Computed values

Within r²SCAN+rVV10, orthorhombic MoWCo₄Ni₂ (Cmmm, no. 65) is found to have an electronic density of states near the Fermi level (within about 0.2 eV) of 1.070 states/eV per atom. Within r²SCAN-L, hexagonal Pt₂Al₃ (P6₃/mmc, no. 194) (under 9 GPa pressure) is found to have an electronic density of states near the Fermi level (within about 0.2 eV) of 0.389 states/eV per atom. cubic Sr₂CoWO₆ (strontium cobalt tungstate) (Fm3̄m, no. 225) was studied in LDA+U, where its electronic density of states near the Fermi level (within about 0.2 eV) equals 0.433 states/eV per atom, its spin polarisation in the vicinity of the Fermi level equals -100 % and its maximum local spin moment equals 2.743 Bohr magnetons. When Sr2CoWO6 (P21/c) is measured, the ordered moment is 2.35 μB (powder, for Co, 4 K, neutron diffraction). rhombohedral CoAgCu₃ (R3m, no. 160) (-3% biaxial strain in (0001), no Poisson relaxation) was studied in BEEF-vdW, where its electronic density of states near the Fermi level (within about 0.2 eV) equals 0.521 states/eV per atom, its spin polarisation in the vicinity of the Fermi level equals -44.53 %, its maximum local spin moment equals 1.673 Bohr magnetons, its energy relative to the unstrained structure equals 25.94 meV atom⁻¹ and its average in-plane stress (tensile positive) equals -11.07 GPa. rhombohedral TiTaCo₃Ir (R3m, no. 160) was studied in mBEEF, where its electronic density of states near the Fermi level (within about 0.2 eV) equals 0.858 states/eV per atom, its spin polarisation in the vicinity of the Fermi level equals -23.38 % and its maximum local spin moment equals 1.340 Bohr magnetons. tetragonal Mg₃Y₄Ag (P4/mmm, no. 123) was studied in AM05, where its electronic density of states near the Fermi level (within about 0.2 eV) equals 1.096 states/eV per atom. Within PBEsol, B2 CoFe (under uniaxial strain of +1.6% in the [001] direction) is found to have an electronic density of states near the Fermi level (within about 0.2 eV) of 0.828 states/eV per atom, an average Fermi velocity of 3.587 10⁵ m/s, a spin polarisation in the vicinity of the Fermi level of -62.36 %, a maximum local spin moment of 2.716 Bohr magnetons, a MAE (positive for easy axis) of 0.019 meV atom⁻¹ and a K_MCA (> 0 for an easy axis) of 0.271 MJ/m³. When unstrained Fe0.5Co0.5 (alloy) is measured, the magnetic anisotropy constant is -0.0068 MJ/m³ (293 K, K1; composition in %). When unstrained CoFe (Pm-3m) is measured, the ordered moment is 2.8 μB (for Fe, ordered alloy, approximate, neutron diffraction and magnetization). tetragonal CeRu₂As₂ (I4/mmm, no. 139) was studied in PBEsol+SOC, where its electronic density of states near the Fermi level (within about 0.2 eV) equals 1.336 states/eV per atom, its maximum local spin moment equals 0.407 Bohr magnetons and its largest orbital moment magnitude on any atom equals 0.377 Bohr magnetons. YN2 (Fm-3m) was studied in PBEsol, where its electronic density of states near the Fermi level (within about 0.2 eV) equals 1.176 states/eV per atom and its average Fermi velocity equals 3.719 10⁵ m/s. Within HSE06, tetragonal WRh₂ (I4/mmm, no. 139) is found to have an electronic density of states near the Fermi level (within about 0.2 eV) of 0.516 states/eV per atom, an average Fermi velocity of 7.395 10⁵ m/s, a VRH shear modulus G of 145.7 GPa, an E_Hill of 375.5 GPa, an elastic stiffness constant C11 of 558.5 GPa and an elastic stiffness constant C12 of 139.7 GPa. Within PBEsol, CoCrF6 (R-3) is found to have an electronic density of states near the Fermi level (within about 0.2 eV) of 0.730 states/eV per atom, a spin polarisation in the vicinity of the Fermi level of -100 % and a maximum local spin moment of 2.864 Bohr magnetons. orthorhombic Sn₂Si₂CGe₃ (Cmm2, no. 35) (+3% shear, axes [001] and [010]) was studied in r2SCAN, where its electronic density of states near the Fermi level (within about 0.2 eV) equals 0.117 states/eV per atom, its energy relative to the unstrained structure equals 3.416 meV atom⁻¹ and its shearing stress (τ) equals 1.715 GPa. tetragonal SrRh₂SiGe (I4mm, no. 107) was studied in TM, where its electronic density of states near the Fermi level (within about 0.2 eV) equals 0.316 states/eV per atom. Within M06-SX, tetragonal ZrNbSi₂Bi₂ (P4mm, no. 99) is found to have an electronic density of states near the Fermi level (within about 0.2 eV) of 0.201 states/eV per atom. Within BEEF-vdW, tetragonal MnNiGa₄ (P4/mmm, no. 123) is found to have an electronic density of states near the Fermi level (within about 0.2 eV) of 0.503 states/eV per atom, a spin polarisation in the vicinity of the Fermi level of -17.53 % and a maximum local spin moment of 2.371 Bohr magnetons. hexagonal Co₃GaGe₂ (P6/mmm, no. 191) was studied in BLYP, where its electronic density of states near the Fermi level (within about 0.2 eV) equals 0.857 states/eV per atom, its spin polarisation in the vicinity of the Fermi level equals -30.48 % and its maximum local spin moment equals 0.164 Bohr magnetons. hexagonal Sn₄C₂TeSe (P6̄m2, no. 187) was studied in HSE06, where its electronic density of states near the Fermi level (within about 0.2 eV) equals 0.373 states/eV per atom. hexagonal Cd₃PtGa₃Ge₂ (P6̄2m, no. 189) (cell parameters taken from Mg₃PtGa₃Ge₂) was studied in r2SCAN (remark: doubtful), where its electronic density of states near the Fermi level (within about 0.2 eV) equals 0.327 states/eV per atom. V3Ga (P63/mmc) (on the lattice of V3Sn) was studied in HISS, where its electronic density of states near the Fermi level (within about 0.2 eV) equals 0.571 states/eV per atom, its spin polarisation in the vicinity of the Fermi level equals -11.13 % and its maximum local spin moment equals 1.567 Bohr magnetons. orthorhombic Y₂Pt₃Pd₃ (Pmmm, no. 47) was studied in TPSS, where its electronic density of states near the Fermi level (within about 0.2 eV) equals 0.699 states/eV per atom. trigonal BaSrHg₂Sb₂ (P3̄m1, no. 164) (under 6 GPa pressure) was studied in SOGGA, where its electronic density of states near the Fermi level (within about 0.2 eV) equals 0.359 states/eV per atom. tetragonal Gd₂AgZn (P4/mmm, no. 123) ((001) in-plane biaxial strain of -2%) was studied in MS-B86bl, where its electronic density of states near the Fermi level (within about 0.2 eV) equals 0.753 states/eV per atom, its average Fermi velocity equals 3.441 10⁵ m/s, its spin polarisation in the vicinity of the Fermi level equals 19.34 % and its maximum local spin moment equals 7.030 Bohr magnetons. Ta2Nb2CN (P3m1) was studied in r2SCAN, where its electronic density of states near the Fermi level (within about 0.2 eV) equals 0.385 states/eV per atom. trigonal AgCo₄Ni₃ (P3m1, no. 156) ((0001) in-plane biaxial strain of -0.75%) was studied in PBEsol, where its electronic density of states near the Fermi level (within about 0.2 eV) equals 1.031 states/eV per atom, its spin polarisation in the vicinity of the Fermi level equals -67.09 %, its maximum local spin moment equals 1.717 Bohr magnetons, its energy relative to the unstrained structure equals 1.871 meV atom⁻¹ and its average in-plane stress (tensile positive) equals -3.677 GPa. orthorhombic In₅N₂Sb₃ (Imm2, no. 44) was studied in r2SCAN, where its electronic density of states near the Fermi level (within about 0.2 eV) equals 0.230 states/eV per atom. Within HSE12s, cubic Mg₂NiCd (Fm3̄m, no. 225) is found to have an electronic density of states near the Fermi level (within about 0.2 eV) of 0.302 states/eV per atom, an average Fermi velocity of 11.41 10⁵ m/s, a VRH shear modulus G of 24.53 GPa, an E_Hill of 65.60 GPa, an elastic stiffness constant C11 of 78.52 GPa and an elastic stiffness constant C12 of 61.36 GPa. tetragonal Cr₅Ir (P4/mmm, no. 123) (under 4 GPa pressure) was studied in SCAN+rVV10 (remark: doubtful), where its electronic density of states near the Fermi level (within about 0.2 eV) equals 0.611 states/eV per atom, its spin polarisation in the vicinity of the Fermi level equals 67.53 % and its maximum local spin moment equals 2.320 Bohr magnetons. hexagonal Ni₂SnSb (P6̄m2, no. 187) was studied in OFR2, where its electronic density of states near the Fermi level (within about 0.2 eV) equals 0.495 states/eV per atom and its average Fermi velocity equals 6.513 10⁵ m/s. NbW2Ge2Si4 (Fmm2) was studied in PBEsol, where its electronic density of states near the Fermi level (within about 0.2 eV) equals 0.284 states/eV per atom. rhombohedral CoCu₂Al₄ (R3̄m, no. 166) was studied in PBEsol, where its electronic density of states near the Fermi level (within about 0.2 eV) equals 0.459 states/eV per atom, its spin polarisation in the vicinity of the Fermi level equals -12.02 % and its maximum local spin moment equals 0.650 Bohr magnetons. Within PBEsol, hexagonal Mg₆MnAs₂ (P6̄2m, no. 189) (under uniaxial strain of -1.5% in the [0001] direction) is found to have an electronic density of states near the Fermi level (within about 0.2 eV) of 0.606 states/eV per atom, a spin polarisation in the vicinity of the Fermi level of -51.85 %, a maximum local spin moment of 3.397 Bohr magnetons, an orbital magnetic moment μL of the most magnetic species of 0.033 Bohr magnetons, an energy relative to the unstrained structure of 0.773 meV atom⁻¹ and a σ_uniaxial (tensile > 0) of -0.770 GPa. tetragonal LaAu₆Si₂ (P4/mmm, no. 123) was studied in PBEsol, where its electronic density of states near the Fermi level (within about 0.2 eV) equals 0.356 states/eV per atom.